Calculated properties

Measurements on EuPO4 (P21/c) find a formation enthalpy of -1870 kJ/mol (powder, 298 K, oxide melt solution calorimetry). When monoclinic europium phosphate is calculated with r2SCAN+rVV10, the ΔE$_f$ is -3.0 eV atom⁻¹.
We ran r²SCAN on C14 ScOs$_2$ and found that its ΔE$_f$ is -0.4 eV atom⁻¹.
In experiments on CuF2 (P21/c), the formation enthalpy is -128.8 kcal/mol, or -1.862 eV/atom (single crystal, 298.15 K, fluorine combustion calorimetry). We ran r2SCAN0 on monoclinic CuF2 (space group P21/c) and found that its ΔE$_f$ is -2.1 eV atom⁻¹.
We ran vdW-DF3-opt2 on monoclinic CeMoO$_4$Cl (space group Pc) and found that its ΔE$_f$ is -2.6 eV atom⁻¹.